Computed values

H3Se2 (P1), at 4 GPa by TASK => electron effective mass 0.33 m₀
A15 Ta$_{3}$Sn by DFT-r2SCAN => E$_{f}$ -0.08 eV per atom
Mg$_{4}$Zr$_{4}$CuPd$_{7}$ (Cm) by DFT-PBEsol => density of states N(E) averaged over approximately E$_{F}$ ± 0.4 eV 0.645 states/eV per atom
Rh$_{8}$CuNi (P4/mmm), under 8 GPa pressure by DFT-r2SCAN => density of states N(E) averaged over approximately E$_{F}$ ± 0.2 eV 1.261 states/eV per atom
Cu$_{2}$SiP$_{2}$ (I-42d) by DFT-PBEsol => reflectance (589 nm) 48.41 %, refractive index at a wavelength of 589 nm 5.285, extinction coefficient at 589 nm 1.217, refractive index at a wavelength of 193 nm 1.657, extinction coefficient at 193 nm 2.615
SrPdSn$_{4}$ (Cmcm) by PET-OMAD-S (machine-learned potential) => lowest q = 0 optical phonon frequency ν$_{opt}$ (minus sign if imaginary) 36.88 cm⁻¹
IrNi3Cu6Al2 (P3m1) by PET-OMat-S (machine-learned potential) => elastic tensor component C$_{11}$ 282.8 GPa, elastic tensor component C$_{12}$ 129.8 GPa, elastic tensor component C$_{13}$ 86.67 GPa, elastic tensor component C$_{33}$ 321.9 GPa, elastic tensor component C$_{44}$ 34.91 GPa
RuCo$_{4}$NiGa$_{2}$ (R-3m) by DFT-PBEsol => E$_{f}$ -0.06 eV per atom
FeRh$_{4}$AgGa$_{2}$ (P4/mmm) by DFT (LDA) => total magnetic moment per atom 0.55 Bohr magnetons per atom
Rh$_{5}$CuGa$_{4}$ (P4/mmm) by PET-OMat-S (machine-learned potential) => incompressibility 179 GPa
Ca2Au2GaSn3 (Cm), at 0.5 GPa by HSE12s => density of states N(E) averaged over approximately E$_{F}$ ± 0.2 eV 0.295 states/eV per atom
La$_{4}$PdAg$_{3}$ (Pmm2), +1.5% (001) biaxial strain by DFT-r2SCAN => cell volume per atom 28.3 Å^3/atom
U$_{2}$Zr (P6/mmm) by HSE03 => calculated electronic band gap 0.00 eV
La$_{3}$Cu$_{3}$Bi$_{4}$ (I-43d) by DFT-PBEsol => cell volume per atom 24.6 Å^3/atom
Fe$_{5}$B$_{2}$Si (I4/mcm) by r2SCAN-L => total magnetic moment per atom 1.23 Bohr magnetons per atom; vs measured: net moment 1.13 μB/atom (at 5 K, from the magnetisation in 5 T, on a polycrystal)
IrSn2 (I4/mcm), on the lattice of CoSn2 by DFT-r2SCAN => average nearest-neighbor distance 2.732 angstrom, ⟨d⟩ from the Ir site to its 10 NNs 2.735 angstrom
nitrogen (N) (P6$_{3}$/mmc), (0001) biaxial strain, ε$_{∥}$ = +2%, ε$_{⊥}$ = 0 by HSE06+D3 => calculated electronic band gap 9.31 eV; vs measured: N2 (Pa-3): optical gap 8.5 eV (film, 6 K, VUV absorption)
InGaPSb (P2221) by DFT-r2SCAN => E$_{f}$ -0.25 eV per atom
LaSm3N4 (Pm-3m), -2.4% uniaxial strain along [110] by DFT-PBEsol => total magnetic moment per atom 1.88 Bohr magnetons per atom
SnGe4Te5 (Cm), +2% uniaxial strain along [100], other dimensions held by PBE0@PBE => calculated smallest direct gap 1.081 eV
Co$_{2}$NiGa$_{3}$ (P4/mmm), (001) biaxial strain, ε$_{∥}$ = -1.5%, ε$_{⊥}$ = 0 by DFT-PBEsol => calculated electronic band gap 0.00 eV
MnPdNiGa (I-4m2), +2% (001) biaxial strain by DFT (LDA) => cell volume per atom 12.6 Å^3/atom
ordered PtSnMo$_{0.5}$W$_{0.5}$S$_{6}$ (C2) by rev-vdW-DF2 => cell parameter a 12.66 angstrom, lattice constant b 10.92 angstrom, lattice constant c 6.303 angstrom, density 5.674 g/cm^3, average nearest-neighbor distance 2.435 angstrom, lattice angle β of the conventional cell 119.8 °
Pb$_{2}$ZrO$_{2}$Se$_{2}$ (I4/mmm) by DFT-PBEsol => calculated smallest direct gap 1.559 eV